DFT results

formula; space group; case; functional; remark; result; measured
ScAl3N4; Pm-3m; +1% uniaxial strain along [110]; GGA-PBEsol; -; "E_strain 1.296 meV atom⁻¹; applied uniaxial stress (σ > 0 for tension) 4.637 GPa"; -
ordered Hf₀.₇₅Zr₀.₂₅O₂; #115; -3% (001) biaxial strain; mBJ; -; computed band-gap energy 5.60 eV; -
AlAs; -; pressure: 1 GPa; GFN1-xTB (tight binding); -; volume per atom 21.4 Å³ per atom; AlAs (F-43m) at ambient pressure: volume = 22.67 Å³/atom (diffraction)
ordered In₀.₂Ga₀.₈N; #160; +1.5% (0001) biaxial strain; DFT-LDA; -; "a-axis lattice constant 3.265 Å; c lattice constant 39.41 Å; crystallographic density Dx 6.349 g cm⁻³; mean nearest-neighbour (NN) spacing 1.945 Å; shortest bond length from In to its first coordination sphere 2.072 Å; first-shell In bond distance (max.) 2.153 Å"; -
Na₂MgSiO₄; #20; -; MACE-MPA-0 (machine-learned potential); -; volume per atom 13.4 Å³ per atom; Na2MgSiO4 (Pc): volume = 12.65 Å³/atom (diffraction)
MnFeTe₂; -; two-dimensional (2D) nanosheet, uniaxial strain of -2% in the sheet plane, transverse to the shortest primitive vector; GGA-PBE; -; magnetization M 0.94 μB per atom; -
Mo₄O₅; #87; -; PET-OMAD-S (machine-learned potential); "doubtful: the cell's symmetry or starting geometry may have kept it from a lower structure; without LO-TO splitting"; highest-frequency Γ mode without LO–TO splitting 586 cm-1; -
CaMnF₂I₂; #166; keeping the CaHgF₂I₂ lattice; GGA-PBE; -; magnetization M 0.83 μB per atom; -